Q: What does r2SCAN+D3(BJ) give for a two-dimensional crystal of monoclinic Zr₂SSe₃ (Cm) (thickness of 3 layers) (remark: doubtful)?
A: The ionization potential is 6.00 eV.

Task: estimate the HSE06@PBE result for the (010) surface of SnGe2Te3 (Cm) (6.4 Å film).
Answer: ionization potential 4.78 eV

Q: What does DFT-PBEsol give for the WZ aluminium arsenide(11-20) surface (slab thickness = 12.0 Å)?
A: The ionization potential is 5.43 eV.
In the lab, AlAs (F-43m) shows an ionisation energy of 6 eV.

Task: estimate the DFT-PBEsol result for the (11-20) surface of Be3ZnS2Se2 (R3m) (5.4 Å film).
Answer: ionization potential 6.07 eV

Task: estimate the DFT-PBE result for the trigonal InGaBi₂(11-20) surface (P3m1) (slab thickness = 4.7 Å).
Answer: ionization potential 4.59 eV

Task: estimate the DFT-PBEsol result for the tetragonal YSc₂InN₄(100) surface (I4/mmm) (slab thickness = 4.6 Å).
Answer: ionization potential 3.54 eV

Task: estimate the DFT (LDA) result for the orthorhombic TiSnO₄(010) surface (Cmmm) (slab thickness = 6.7 Å).
Answer: ionization potential 7.82 eV

Task: estimate the PBE0@PBE result for the (100) surface of CaSrO4 (I422) (7.3 Å film).
Answer: ionization potential 5.34 eV

Task: estimate the DFT (LDA) result for the monoclinic InGaAlBSb₄(010) surface (Cm) (slab thickness = 6.4 Å).
Answer: ionization potential 4.98 eV

Q: What does DFT-PBEsol give for the (11-20) surface of Ga2AlAs2Sb (P3m1) (6.3 Å film)?
A: The ionization potential is 5.04 eV.

Task: estimate the HSE06@PBE result for the rock-salt rubidium chloride(001) surface (slab thickness = 6.5 Å).
Answer: ionization potential 7.05 eV

Task: estimate the DFT (LDA) result for a sheet of BiSbTe3 (C2/m) (2 layers).
Answer: ionization potential 5.17 eV

Q: What does HSE06@PBE give for the α-quartz silicon(IV) oxide(0001) surface (slab thickness = 7.3 Å)?
A: The ionization potential is 9.80 eV.
In experiments on SiO2 (amorphous), the ionisation energy is 9.4 eV.

Q: What does HSE06+D3(BJ)-ATM give for the baddeleyite titanium(IV) oxide(001) surface (slab thickness = 7.5 Å)?
A: The ionization potential is 8.73 eV.
In experiments on TiO2 (P42/mnm), the ionisation energy is 7.36 eV (single crystal, (001) face, photoelectron spectroscopy).

Task: estimate the DFT-PBEsol result for the (010) surface of MgSnO2 (P21/m) (7.0 Å film).
Answer: ionization potential 4.62 eV

Task: estimate the DFT-r2SCAN result for a two-dimensional crystal of monoclinic hafnium trisulphide (P2₁/m) (1-layer-thick film).
Answer: ionization potential 6.21 eV

Task: estimate the HSE06@PBE result for the zinc-blende aluminum monophosphide(110) surface (F-43m) (slab thickness = 7.8 Å).
Answer: ionization potential 6.25 eV

Q: What does AM05 give for the rhombohedral Hg₂STe(11-20) surface (R3m) (slab thickness = 8.8 Å)?
A: The ionization potential is 5.11 eV.

Q: What does DFT-PBEsol give for the tetragonal GaAlP₂(100) surface (P-4m2) (slab thickness = 5.8 Å)?
A: The ionization potential is 5.53 eV.

Q: What does PBE+D3(BJ) give for a two-dimensional crystal of hexagonal gallium monosulfide (P-6m2) (thickness of 3 layers)?
A: The ionization potential is 5.82 eV.
As measured, GaS (P63/mmc) has an ionisation energy of 6.5 eV (ultraviolet photoemission in ultrahigh vacuum).

Q: What does DFT-PBEsol give for the trigonal Al₂GaP₂As(11-20) surface (P3m1) (slab thickness = 7.8 Å)?
A: The ionization potential is 5.50 eV.

Task: estimate the DFT-PBE result for a two-dimensional crystal of In₂TeSe.
Answer: ionization potential 5.20 eV

Q: What does DFT-PBE give for the rhombohedral Si₂GeSn(11-20) surface (R3m) (4.1 Å film with H-terminated surfaces)?
A: The ionization potential is 4.99 eV.

Q: What does DFT (LDA) give for the (10-10) surface of TiSiC2 (P63mc) (5.6 Å film)?
A: The ionization potential is 5.42 eV.